Calculated properties

tetragonal Sc₂ZrInN (No. 123) was studied in HSE06, where its calculated E_g equals 0.00 eV. tetragonal K₅PS (No. 123) was studied in SOGGA, where its G_H equals 11.54 GPa, its E_VRH equals 28.66 GPa, its c11 equals 37.58 GPa, its c12 equals 6.11 GPa and its c13 equals 13.01 GPa. rhombohedral Cd₂Pd₃Si (No. 166) was studied in WC, where its volume per atom equals 16.2 Å^3/atom. monoclinic PtBr₂ (No. 14) was studied in r2SCAN, where its calculated E_g equals 1.65 eV. orthorhombic Li₂Ga (No. 63) (+2% uniaxial strain along [010], other dimensions held) was studied in PBEsol, where its electronic DOS in a window of about ±0.2 eV centered on the Fermi energy equals 0.242 states/eV per atom, its energy relative to the unstrained structure equals 1.074 meV per atom and its axial stress under uniaxial loading (tensile positive) equals 1.016 GPa. orthorhombic Pd₂B (No. 58) was studied in optB88-vdW, where its electronic DOS in a window of about ±0.2 eV centered on the Fermi energy equals 0.275 states/eV per atom. rhombohedral Cd₂Hg₂ZnS₅ (No. 160) (-0.75% biaxial strain in the (0001) plane) was studied in HSE06, where its calculated E_g equals 1.16 eV. Sr2ZrTiO6 (C2/m) was studied in PBEsol, where its static k value equals 80.1. rhombohedral Ba₂GaAl (No. 160) was studied in LDA, where its volume per atom equals 36.9 Å^3/atom. Ti3Mo2WGe2Si (Amm2) was studied in r2SCAN, where its volume per atom equals 15.4 Å^3/atom. Within HSE12s, B2 CoSi (+1% uniaxial strain along [001]) (remark: without LO-TO splitting) is found to have a highest-frequency Γ mode without LO–TO splitting of 275 cm^-1. Measurements on unstrained CoSi (B20 cubic, P213) find a highest zone-centre phonon of 423.4 cm⁻¹ (single crystal, 40 K, inelastic neutron scattering). Within PBEsol, monoclinic Na₂NiPd₂ (No. 12) is found to have a lattice parameter a of 6.584 Å, a unit cell dimension b of 9.045 Å, a unit-cell parameter c of 4.068 Å, a ρ of 5.535 g/cc, an average nearest-neighbor distance of 2.642 Å and an avg. distance from Pd to its 4 NNs of 2.507 Å. orthorhombic Rb₃K₃Hg₃Te₂Se (No. 44) was studied in r2SCAN (remark: doubtful), where its harmonic average of the effective mass of holes over crystal directions equals 0.700 m0. hexagonal PdInSn (No. 186) was studied in LDA, where its volume per atom equals 21.5 Å^3/atom. Within HSE06, orthorhombic MnPt₅ (No. 65) is found to have a wavenumber of the lowest-lying optical phonon at the Brillouin zone centre (negative if imaginary) of 97.73 cm^-1. Within optB88-vdW, orthorhombic Ti₂NbNi (No. 65) is found to have a calculated E_g of 0.00 eV. Within rVV10, monoclinic Ga₂AlTe₃ (No. 12) (-2.4% uniaxial strain along [010]) is found to have a calculated E_g of 0.97 eV. hexagonal HfCuZn (No. 187) was studied in PET-OMat-S (machine-learned potential), where its ΔH_f equals -0.18 eV/atom. Within Tersoff (force field), tetragonal SiGe₉ (No. 119) (+0.8% uniaxial strain along [110]) (remark: without LO-TO splitting) is found to have a highest-frequency Γ mode without LO–TO splitting of 431 cm^-1. rhombohedral Zr₃Mg₂ (No. 166) was studied in HSE06, where its calculated E_g equals 0.00 eV. rhombohedral Hg₇SeTe₆ (No. 160) was studied in r2SCAN, where its calculated E_g equals 0.00 eV. hexagonal Mg₃CuGa₂Al₃ (No. 189) was studied in rev-vdW-DF2, where its volume per atom equals 17.5 Å^3/atom. Within r2SCAN, hexagonal Ti₃Ag (No. 194) (remark: doubtful: the cell and its end members may not have kept one structure) is found to have an enthalpy of mixing ΔH_mix with respect to pure P63/mmc titanium and P63/mmc silver of 130.4 meV per atom. Within vdW-DF3-opt1, orthorhombic GaBNP (No. 26) (-3.6% uniaxial strain along [100]) is found to have a calculated E_g^dir of 0.388 eV. Within Stillinger-Weber (force field), orthorhombic CdHg₂Zn₂S₅ (No. 44) is found to have a bulk modulus B_0 of 73 GPa. rhombohedral In₃Al₂Sb₂As₃ (No. 160) (-2% uniaxial strain along [1-100]) was studied in r2SCAN, where its lattice parameter a equals 4.275 Å, its unit-cell parameter c equals 53.34 Å, its ρ equals 5.045 g/cc, its average nearest-neighbor distance equals 2.584 Å, its smallest first-neighbour distance of antimony equals 2.639 Å and its distance from Sb to its farthest first-shell neighbor equals 2.832 Å. Within PBEsol, corundum-type V₂O₃ (+2.4% uniaxial strain along [0001], other dimensions held) (remark: doubtful; without LO-TO splitting) is found to have a highest-frequency Γ mode without LO–TO splitting of 598 cm^-1. Pt2CuAs (Fm-3m) was studied in PBEsol (remark: without LO-TO splitting), where its highest-frequency Γ mode without LO–TO splitting equals 178 cm^-1. Within PET-OMAD-S (machine-learned potential), orthorhombic Be₅STe₄ (No. 44) is found to have a wavenumber of the lowest-lying optical phonon at the Brillouin zone centre (negative if imaginary) of 67.42 cm^-1. tetragonal HfZr₃Au₂ (No. 99) was studied in PBEsol, where its ΔH_f equals -0.44 eV/atom. hexagonal Cd₂MnS₃ (No. 186) (+3% biaxial strain in the (11-20) plane) was studied in PBEsol+SOC (remark: not the ground state), where its net magnetic moment μ equals 0.83 μ_B/atom. Within r²SCAN+rVV10, rhombohedral Sn₂AsPS₆ (No. 146) is found to have a harmonic average of the effective mass of holes over crystal directions of 0.750 m0 and a highest zone-center phonon frequency of the computed cell of 556.1 cm^-1.